Calculated properties

Calculations on CeMn2UO8 [I-4] with r2SCAN+U yield a μ0M of 0.64 T.
Calculations on hexagonal TaVB₄ [P6/mmm] with DFT-r2SCAN yield a net magnetic moment μ of 0.0 μB per atom.
Calculations on triclinic C₂₈H₁₂F₂I₂N₄S₁₂ [P1̄] with r2SCAN+rVV10 yield an EFG Vzz (I) of 129 ×10²¹ V/m², an electric field gradient asymmetry η at the iodine nucleus of 0.04, an absolute value of eQV_zz/h at the iodine nucleus of 2152 MHz, a highest I NQR frequency of 645 MHz, an EFG Vzz (F) of 27.5 ×10²¹ V/m² and an electric field gradient asymmetry η at the fluorine nucleus of 0.14.
With r2SCAN+U+rVV10, we obtain for Rb2VBr4 [I4/mmm] a separation of the two highest valence bands in the VBM spin channel of 0.00 eV.
With DFT-r2SCAN, we obtain for monoclinic AgCuSe [C2/m] a dip position in the reflection spectrum of 570 nm and a dip reflectance of 30 %.
Calculations on triclinic NiSbF₅ [P1̄] with r2SCAN+U yield a Ni–F nearest-neighbor distance of 1.97 Å and a Sb–F nearest-neighbor distance of 1.98 Å.
Calculations on cubic BaNiGa [P2₁3] with DFT-r2SCAN yield an EFG Vzz (Ba) of -2.49 ×10²¹ V/m², an electric field gradient asymmetry η at the barium nucleus of 0.00, an absolute value of eQV_zz/h at the barium nucleus of 14.2 MHz, a highest Ba NQR frequency of 7.11 MHz, an EFG Vzz (Ni) of 3.43 ×10²¹ V/m² and an electric field gradient asymmetry η at the nickel nucleus of 0.00.
Calculations on monoclinic Y₄GaSe₂S [P2/m] with DFT-r2SCAN yield an elastic constant C44 of 63.3 GPa, an elastic constant C55 of 62.7 GPa, an elastic constant C66 of 49.5 GPa, an elastic constant C15 of -17.9 GPa, an elastic constant C25 of 21.9 GPa and an elastic constant C35 of 1.7 GPa.
Calculations on MgPd2Zn2 [P4/mbm] with DFT-r2SCAN yield a g(EF) of 0.35 per eV per atom.
With r2SCAN+rVV10, we obtain for orthorhombic Ba₂In₅As₅ [Pnma] a hole mass along the a-axis of 0.29 mₑ, a hole mass along the b-axis of 0.99 mₑ and a mh* along c of 20 mₑ.
With DFT-r2SCAN, we obtain for tetragonal V₂MoMn [P4/mmm] a maximum sphere-projected spin moment of 2.92 μB.
Experiment gives ZnGeAs2 (I-42d) a band gap of 1.15 eV and a band gap of 1.15 eV (chalcopyrite, 300 K). Calculations on chalcopyrite ZnGeAs₂ [I4̄2d] with DFT-HSE06 yield a theoretical smallest valence-to-conduction band separation at the same k-point of 1.04 eV and a theoretical Eg (with SOC) of 0.97 eV.
With DFT-r2SCAN, we obtain for Y6CN2S2 [C2/m] an absorption cross section per particle volume (C_abs/V) for a small sphere immersed in water, 400 to 700 nm of 20 μm²/μm³ and an absorption cross section per particle volume (C_abs/V) for a small sphere immersed in water, 700 to 1350 nm of 13 μm²/μm³.
With r2SCAN+rVV10, we obtain for orthorhombic K₂NaAgSe₂ [Ibam] a K 3p orbital occupancy per atom of 6.0, a mean energy of the filled potassium 3p states measured from the valence band edge of -13.80 eV, an Ag 4d orbital occupancy per atom of 9.9, a mean energy of the filled silver 4d states measured from the valence band edge of -3.15 eV, a Se 4p orbital occupancy per atom of 5.3 and a mean energy of the filled selenium 4p states measured from the valence band edge of -1.45 eV.
In experiments on CaSe (B1, Fm-3m), the refractive index is 2.274 (at 589 nm). In experiments on CaSe (rock-salt, Fm-3m), the electronic permittivity is 5.1. Calculations on CaSe [R3m] with r2SCAN+rVV10 shifted to the HSE06 gap yield a zero-frequency electronic refractive index of 2.26, an electronic dielectric constant of 5.11, a refractive index at 589 nm of 2.38, a Δn(λ → ∞) of 0.078, a birefringence at a wavelength of 589 nm of 0.098 and an Abbe number of 15.
With r2SCAN+rVV10, we obtain for cubic AgAlCr₄Te₈ [F4̄3m] a depth of the other spin channel's band edge below the valence band maximum of 0.00 eV and a width of the fully spin-polarized energy window above the CBM of 0.21 eV.
With DFT-r2SCAN, we obtain for Ta3AlC [Cmcm] a DOS at EF with SOC of 0.31 per eV per atom and a spin-orbit-corrected cohesive energy E_coh of 7.28 eV per atom.
Calculations on rhombohedral Co₂NiCu [R3m] with DFT-r2SCAN yield a shear modulus of 90.4 GPa, a Young's modulus E of 236 GPa, a Poisson's coefficient ν of 0.31, a crystal density of 9.20 g/cm^3, a bulk modulus of 203 GPa and an elastic anisotropy (universal index) of 1.5.
Calculations on monoclinic Rb₅KAt₆ [C2/m] with r2SCAN+rVV10 yield a Rb 4p orbital occupancy per atom of 6.0, a mean energy of the filled rubidium 4p states measured from the valence band edge of -9.81 eV, a K 3p orbital occupancy per atom of 6.0, a mean energy of the filled potassium 3p states measured from the valence band edge of -12.66 eV, an At 6p orbital occupancy per atom of 5.7 and a mean energy of the filled astatine 6p states measured from the valence band edge of -0.52 eV.
Calculations on Ta2CTeSe [P3m1] with r2SCAN+rVV10 yield a bulk elastic modulus of 69 GPa.
With r2SCAN+rVV10 shifted to the HSE06 gap, we obtain for hexagonal KSnP [P6₃mc] a theoretical offset of the absorption onset above the band gap of 0.41 eV, a threshold energy for direct absorption of 10 per micrometer of 2.50 eV, an α at 589 nm (direct transitions only) of 1.5 per μm and a η_max of an ideal 0.5 μm thick solar cell (direct transitions only) of 21.8 %.
With r2SCAN+rVV10, we obtain for TmOI [P4/nmm] an elastic constant C11 of 153 GPa, an elastic constant C12 of 30.8 GPa, an elastic constant C13 of 12.6 GPa, an elastic constant C33 of 34.4 GPa, an elastic constant C44 of 12.7 GPa and an elastic constant C66 of 50.1 GPa.
Calculations on monoclinic Ba₂YF₇ [C2/c] with DFT-r2SCAN yield a m*_DOS (electrons) of 0.79 mₑ, an effective conduction band density of states (300 K) of 1.8e+19 per cm³, a gap to the next-higher conduction band of 0.38 eV, a hole effective mass mp* of 8.8 mₑ, a hole DOS mass mdh of 14 mₑ and a valence band effective density of states Nv at 300 K of 1.3e+21 per cm³.
Calculations on NiAs-type ScTe [P6₃/mmc] with r2SCAN+rVV10 yield a plasma energy ħω_p of 3.21 eV, a root mean square (RMS) electron velocity on the Fermi surface of 3.83 ×10⁵ m/s, an electrical resistivity times electron MFP of 19.1 ×10⁻¹⁶ Ω m², a minimum plasma frequency of 2.76 eV, a ħω_p (max) of 3.96 eV and a ρλ along the most favorable axis of 12.4 ×10⁻¹⁶ Ω m².